Na2GaBO4 in I-4 (no spin) was studied in DFT-r2SCAN, where its bulk elastic modulus equals 108 GPa.
Within DFT-r2SCAN, the (110) surface of Ga24Nb7Rh in P4/mmm is found to have a surface energy per unit area of 1.31 J/m².
Within DD-RSH-CAM with spin-orbit coupling, AlNOZn in Pmc21 is found to have a calculated bandgap of 4.49 eV.
The (100) surface of NbGaGe in Fdd2 was studied in DFT-r2SCAN, where its surface energy per unit area equals 1.83 J/m².
monoclinic yttrium oxyhydroxide was studied in DFT-HSE06, where its calculated Eg^dir equals 5.84 eV.
TmRh6Si4 in P-6m2 was studied in DFT-r2SCAN, where its ρ equals 9.51 g/cm3, its energy relative to competing phases equals -37 meV atom⁻¹ and its Fermi-level density of states equals 0.32 per eV per atom.
Within DFT-HSE06, BeO27Zn26 in F-43m is found to have a mean atomic volume of 11.7 Å³ per atom.
Within DFT-r2SCAN, LaSbZr in I4/mmm is found to have a magnetic moment of 0.00 μ_B/atom.
BiCa2CrO6 in Cmc21 was studied in r2SCAN+rVV10 (remark: the magnetic order is undecided), where its largest local moment equals 0.77 Bohr magnetons, its μ0M equals 0.08 T and its energetic preference for ferromagnetism over the lowest-lying alternative ordering equals 0.0 meV per magnetic atom.
Within DFT-r2SCAN, an isolated Cu impurity in C4Nb3Ta2 in C2/m is found to have an E_sol(Cu) of 2.45 eV, an enthalpy of solution of Cu at saturation of 2.45 eV, a Cu-induced volume change per dopant atom of 8.2 Å3 and an enthalpy of solution at saturation relative to that from the pure element of 0.00 eV.
Within DFT-r2SCAN, NbRu2Si in Fm-3m is found to have a ρ of 9.44 g/cm3, an energy relative to competing phases of 86 meV atom⁻¹, a cohesive energy per atom of 6.42 eV atom⁻¹ and a Fermi-level density of states of 0.67 per eV per atom.
Within r2SCAN+D4, AsSbTe3 in R3m is found to have a ρ of 6.26 g/cm3 and an energy relative to competing phases of 17 meV atom⁻¹.
C4Ta3Zr in C2/m was studied in DFT-r2SCAN, where its ρ equals 12.29 g/cm3, its energy relative to competing phases equals 2 meV atom⁻¹, its cohesive energy per atom equals 8.29 eV atom⁻¹ and its Fermi-level density of states equals 0.29 per eV per atom.
Experiment gives Si2Zr3 (P4/mbm) a density of 5.86 g/cm³ (D5_a tetragonal). Within DFT-r2SCAN, Si2Zr3 in P4/mbm is found to have a ρ of 5.85 g/cm3, an energy relative to competing phases of -27 meV atom⁻¹, a cohesive energy per atom of 6.20 eV atom⁻¹ and a Fermi-level density of states of 0.76 per eV per atom.
In experiments on LiGaS2 (Pna21), the band gap is 4.15 eV. Within DFT-HSE06, beta-NaFeO2-type lithium gallium sulfide is found to have a calculated bandgap of 4.24 eV.
Ca2I6Pb in R-3m was studied in r2SCAN+rVV10, where its magnetic moment equals 0.00 μ_B/atom.
Ag2GeS2Te in Imm2 was studied in r2SCAN+rVV10, where its G-modulus equals 12 GPa and its Young's modulus equals 35 GPa.
As measured, Ni3(PO4)2 (P21/c) has a volume of 10.65 Å³/atom (diffraction). nickel(II) phosphate in Cmce was studied in r2SCAN+U, where its mean atomic volume equals 9.7 Å³ per atom.
Within DFT-r2SCAN, the point defect F_i in FeNi7 in Fm-3m is found to have a binding energy Eb of one inserted F atom of -1.02 eV, a volume occupied by a single inserted F atom of 15.2 Å3 and a net cell magnetic moment change ΔM for one added F atom of 0.84 Bohr magnetons.
Within DFT-HSE06, CsCu3O2 in P-3m1 is found to have a ΔEf of -0.79 eV atom⁻¹.
As7Bi8RhS24 in P1 was studied in r2SCAN+rVV10, where its magnetic moment equals 0.00 μ_B/atom.
Within DFT-r2SCAN, the (310) surface of ordered Cd0.2Zn0.8S in Cmc21 is found to have a surface energy per unit area of 0.49 J/m².
Within DFT-r2SCAN, CuO8TbW2 in P-1 is found to have a hole polaron level above the VBM of 1.04 eV and an EST(h⁺) of 0.46 eV.
The (10-1) surface of Hf2CuAs in P21/m was studied in RPBE, where its RPBE-calculated adsorption energy E_ads for CO equals -1.41 eV.
Within r2SCAN0, BaO6Te2 in Cmcm is found to have a calculated Eg^dir of 5.37 eV, a ρ of 6.25 g/cm3 and an energy relative to competing phases of -22 meV atom⁻¹.
Within DFT-r2SCAN, the (041) surface of MAB phase manganese aluminum boride is found to have a surface energy per unit area of 1.85 J/m².
Within DFT-r2SCAN, olivine-type Mn2SiS4 in Pnma is found to have a lowest antisite pair formation energy of 1.97 eV.
B8NbPd15 in Cm was studied in DFT-r2SCAN, where its calculated bandgap equals 0.00 eV.
Within DFT-r2SCAN, the (010) surface of RhY3 in Pnma (remark: on (010), with the saddle 0.08 eV below the gas) is found to have a r2SCAN activation energy for H2 dissociation from the gas phase of 0 eV.
Within r2SCAN+rVV10, FHNaO4PSn in P21/c is found to have an energy cost of exfoliation per unit area (ΔE_exf) of 34.5 meV Å⁻² and an E_exf (no vdW term) of 21.6 meV Å⁻².
Within DFT-r2SCAN, CeIrSi3 in I4mm is found to have a largest local moment of 0.82 Bohr magnetons, a μ0M of 0.00 T, an unsigned degree of spin polarisation at EF of 0.00 % and an energetic preference for ferromagnetism over the lowest-lying alternative ordering of -8 meV per magnetic atom.
Within DFT-HSE06, Sc2CSe in P63/mmc is found to have a ρ of 4.62 g/cm3 and an energy relative to competing phases of -81 meV atom⁻¹.